Computed values

Compound & Symmetry & Theory & V/N [Å³ per atom] & experiment \\
\hline
monoclinic barium bismuthate & C2/m, no. 12 & SevenNet-l3i5 (machine-learned potential) & 17.2 & volume = 16.42 Å³/atom (diffraction) \\